Simulation summary

rhombohedral Sc2NiS in R-3m by r2SCAN meta-GGA → V/N 17.7 Å³/atom
tetragonal BeAl2SiN4 in I-4 by HSE06 hybrid DFT → V/N 9.3 Å³/atom
orthorhombic Hg2CdTe2S in Cmc21 by r²SCAN+rVV10 → V/N 31.2 Å³/atom
orthorhombic germanium monosulfide in Cmcm by r²SCAN+D4 → V/N 24.2 Å³/atom [experiment: GeS (Pnma): volume 20.54 Å³/atom (diffraction)]
DyIr2Si2 in I4/mmm by r2SCAN meta-GGA → V/N 16.3 Å³/atom
HgZn2Te3 in Imm2 by r2SCAN meta-GGA → V/N 30.6 Å³/atom
cubic Ca5Ir6O18 in Im-3 by r2SCAN meta-GGA → V/N 13.0 Å³/atom
cubic AuGeTe in P213 by r²SCAN+rVV10 → V/N 23.2 Å³/atom
hexagonal U2Co3Ge in P63/mmc by r2SCAN meta-GGA → V/N 14.6 Å³/atom
orthorhombic Pd2PtAg in Pmmm by rev-vdW-DF2 → V/N 15.6 Å³/atom
rhombohedral Li8Mg in R-3 by r2SCAN meta-GGA → V/N 20.7 Å³/atom
trigonal KSnIO6 in P312 by HSE06 hybrid DFT → V/N 16.2 Å³/atom
cubic stannic oxide in Fd-3m by r2SCAN meta-GGA → V/N 28.6 Å³/atom [experiment: SnO2 (P42/mnm): volume 11.92 Å³/atom (diffraction)]
Ti2TaSb2 in P4/mbm by r2SCAN meta-GGA → V/N 19.3 Å³/atom
tetragonal Rh4Zn3Ge in P4/mmm by r2SCAN meta-GGA → V/N 13.3 Å³/atom
trigonal potassium sulphite in P-3m1 by r²SCAN+rVV10 → V/N 17.3 Å³/atom
La5Se4I in R-3m by r2SCAN meta-GGA → V/N 29.7 Å³/atom
La(CN2)Br in P21/m by r2SCAN meta-GGA → V/N 17.0 Å³/atom
monoclinic Cu2Mn3O8 in C2/m by r2SCAN meta-GGA → V/N 10.0 Å³/atom [experiment: volume 10.04 Å³/atom (diffraction)]
orthorhombic Mg2CoGa3 in Cmcm by r2SCAN meta-GGA → V/N 15.6 Å³/atom
monoclinic LiZnBO3 in Cc by r²SCANh → V/N 9.7 Å³/atom
cubic Ti6PdIn in Pm-3 by r2SCAN meta-GGA → V/N 17.0 Å³/atom
rhombohedral La3InS6 in R-3 by r²SCAN+rVV10 → V/N 27.9 Å³/atom [experiment: La3InS6 (P21212): volume 24.05 Å³/atom (diffraction)]
monoclinic Pb2Ti3O8 in C2/m by HSE06 hybrid DFT → V/N 14.2 Å³/atom